Task: estimate the rVV10 result for Hf1 Se4 V1 (P2₁/m, monoclinic).
Answer: volume 23.4 Å³ per atom

Q: What does PET-OMAD-S (machine-learned potential) give for Ag5 Ca1 Mg1 (I4̄m2, tetragonal)?
A: The volume is 19.1 Å³ per atom.

Task: estimate the rev-vdW-DF2 result for As1 F5 Ge1 (P1, triclinic).
Answer: volume 15.9 Å³ per atom

Task: estimate the SevenNet-l3i5 (machine-learned potential) result for Ba1 Nb3 O6 Ta1 (I4/mmm, tetragonal).
Answer: volume 13.6 Å³ per atom

Q: What does r2SCAN give for Ca1 Pb2 Te3 (Immm, orthorhombic)?
A: The volume is 34.3 Å³ per atom.

Task: estimate the r2SCAN result for Ag1 Sr2 (C2/m, monoclinic).
Answer: volume 39.9 Å³ per atom

Q: What does PBEsol give for Ge4 Ir1 Ni4 Pd1 Si2 (I4mm, tetragonal)?
A: The volume is 13.6 Å³ per atom.

Q: What does PET-OMat-S (machine-learned potential) give for Mo5B2As (I4/mcm)?
A: The volume is 12.9 Å³ per atom.

Q: What does PBEsol give for As1 P1 Sb2 Si2 Zn2 (C2, monoclinic)?
A: The volume is 23.4 Å³ per atom.

Q: What does PBEsol give for Ir2 Pd1 Si2 (P4/mbm, tetragonal)?
A: The volume is 13.6 Å³ per atom.

Task: estimate the r2SCAN result for Hf1 Po1 (P6₃/mmc, hexagonal).
Answer: volume 25.4 Å³ per atom
In the lab, it shows a volume of 23.95 Å³/atom (diffraction).

Q: What does MACE-MPA-0 (machine-learned potential) give for Ir1 Mo3 Pt2 (P2/m, monoclinic)?
A: The volume is 15.1 Å³ per atom.

Q: What does r2SCAN give for Co2 Cu1 Nb1 Ti1 (Pmc2₁, orthorhombic)?
A: The volume is 13.4 Å³ per atom.

Task: estimate the PBEsol result for Ge4 S2 Se1 Te1 (R3m, rhombohedral).
Answer: volume 21.6 Å³ per atom

Task: estimate the r2SCAN result for Ag1 Rh2 Zr2 (P4/mbm, tetragonal).
Answer: volume 18.1 Å³ per atom

Q: What does PBEsol give for Ag10 Au1 Pt1 (Cm, monoclinic)?
A: The volume is 16.5 Å³ per atom.

Q: What does PBEsol give for Fe2 Ge1 Mn4 Si1 (P4̄m2, tetragonal) (remark: doubtful)?
A: The volume is 11.0 Å³ per atom.

Q: What does r2SCAN give for La6As2SbBiP2 (C2/m)?
A: The volume is 31.3 Å³ per atom.

Q: What does MACE-MPA-0 (machine-learned potential) give for Cr1 Rh1 (P4/mmm, tetragonal)?
A: The volume is 13.3 Å³ per atom.

Q: What does MACE-MPA-0 (machine-learned potential) give for HfTaVC2 (R3m)?
A: The volume is 12.6 Å³ per atom.

Q: What does r2SCAN give for Cd2 O4 Sn1 (C2/m, monoclinic)?
A: The volume is 13.3 Å³ per atom.
In experiments on Cd2 O4 Sn1 (Pbam), the volume is 12.51 Å³/atom (diffraction).

Q: What does HSE06 give for S6 Sb4 Se2 Si1 (R3m, rhombohedral)?
A: The volume is 26.7 Å³ per atom.

Q: What does r²SCAN+rVV10 give for Ge2 Se1 Te1 (P4/mmm, tetragonal)?
A: The volume is 24.1 Å³ per atom.

Q: What does HSE06 give for Cd1 S1 Se1 Zn1 (Pmn2₁, orthorhombic)?
A: The volume is 24.3 Å³ per atom.